We ran the study of adsorption in HSE06 (starting from r2SCAN's structures) on spinel Y2MgTe4(111) surface (remark: at this coverage) and found that its H adsorption energy (HSE06) is 0.57 eV.
We ran HSE06 on Rb2Ga2Se3 (space group C2/m) and found that its calculated minimum direct band gap is 2.01 eV.
When ordered InTe0.5Se0.5 (space group Pm, No. 6) is calculated with r2SCAN, the shear modulus of elasticity is 10 GPa and the modulus of elasticity is 25 GPa.
We ran RPA on RPBE's orbitals, for r2SCAN+rVV10's lowest face on SrMg intermetallic (space group Pm-3m, No. 221) and found that its γ_RPA is 0.55 J/m².
When the gadolinium tungsten oxide Gd2W3O12 (space group Pbcn, No. 60) is calculated with r2SCAN, the shear modulus of elasticity is 15 GPa and the modulus of elasticity is 40 GPa.
When Lu3Y intermetallic (space group P63/mmc, No. 194) is calculated with r2SCAN, the formation energy of the most stable exchange antisite pair is 0.01 eV.
We ran r2SCAN on the copper palladium fluoride CuPdF4 (space group P21/c, No. 14) (remark: the magnetic order is undecided) and found that its maximum on-site magnetic moment is 0.71 μ_B, its μ0M is 0.15 T and its energy gain of the FM state over the most stable alternative spin configuration is 1 meV per magnetic atom.
We ran HSE06 on Tl2TiO3 (space group Pnma) and found that its calculated minimum direct band gap is 1.26 eV and its calculated electronic band gap Eg with SOC included is 1.04 eV.
We ran the study of a defect (r2SCAN, against HSE06's band edges) on Bi vacancy in BiNbO4 (space group P-1) and found that its energy of formation of the defect with the Fermi energy at the gap centre, in the growth limit that favours it is 1.38 eV.
When O11 Si4 V2 (space group P-1, No. 2) is calculated with r2SCAN+U, the shear modulus of elasticity is 53 GPa and the modulus of elasticity is 135 GPa.
As measured, NiWO4 (P2/c) has a band gap of 3.0 eV (monoclinic wolframite, powder, 300 K, optical absorption). When the nickel tungsten oxide NiWO4 (space group P2/c, No. 13) is calculated with HSE06, the calculated energy band gap is 3.9 eV.
When the (01-1) surface of KGdMo2O8 (space group P-1) is calculated with r2SCAN, the surface energy per unit area is 0.4 J/m².
When the manganese aluminum tungsten oxide MnAl7W8O32 (space group Cm, No. 8) is calculated with r2SCAN+U, the magnetic moment is 0.0 Bohr magnetons per atom.
When the (010) surface plane of Nb13W3 intermetallic (space group Amm2, No. 38) is calculated with the study of adsorption in HSE06 (starting from r2SCAN's structures), the O adsorption energy (HSE06) is -2.51 eV.
We ran r2SCAN on the magnesium titanium nitride MgTiN2 (space group Cm, No. 8) and found that its magnetic moment is 0.0 Bohr magnetons per atom.
We ran r2SCAN+U+rVV10 on the gadolinium molybdenum oxide Gd2MoO6 (space group C2/c, No. 15) (remark: the magnetic order is undecided) and found that its maximum on-site magnetic moment is 6.84 μ_B, its μ0M is 0.00 T and its energy gain of the FM state over the most stable alternative spin configuration is -2 meV per magnetic atom.
We ran r2SCAN on the lutetium titanium oxide Lu2TiO5 (space group Ama2, No. 40) and found that its E_f is -3.6 eV/atom.
We ran a constant relaxation time in r2SCAN with spin-orbit coupling on the potassium zinc arsenide KZnAs (space group P63/mmc, No. 194) (temperature: 300, doping: 20) and found that its thermopower at 300 K for electron doping of 10²⁰ cm⁻³ within the constant scattering time approximation is -28 uV/K and its p-type Seebeck coefficient S (CRTA, p = 10²⁰ cm⁻³, T = 300 K) is 96 uV/K.
When the calcium holmium zirconium nitride CaHo2ZrN4 (space group Fmm2, No. 42) is calculated with r2SCAN, the ρ_calc is 7.72 g cm⁻³ and the E_compound − E_competing phases is 33 meV per atom.
We ran r2SCAN on H at an interstitial site in P1 Pd3 Sb2 (space group Cmc21, No. 36) and found that its binding energy Eb of one inserted H atom is -0.86 eV, its partial atomic volume of a single added H atom is 12.3 Å³ and its net cell magnetic moment change ΔM for one added H atom is 0.00 μ_B.
When ordered Mg0.5Cd0.5O (space group P3m1, No. 156) is calculated with r2SCAN, the K0 is 111 GPa.
When the copper titanium fluoride CuTiF6 (space group P-1, No. 2) is calculated with HSE06 (remark: the magnetic order is undecided), the maximum on-site magnetic moment is 0.86 μ_B and the μ0M is 0.00 T.
We ran r2SCAN on the (211) surface plane of lanthanum gallium oxide La3Ga5O12 (space group Ia-3d, No. 230) (remark: may be polar) and found that its surface energy per unit area is 1.5 J/m².
When a neutral vacancy on the N sublattice in tantalum zinc nitride Ta3ZnN (space group Cmcm, No. 63) (at the N-rich extreme) is calculated with r2SCAN, the ΔEf is 3.3 eV.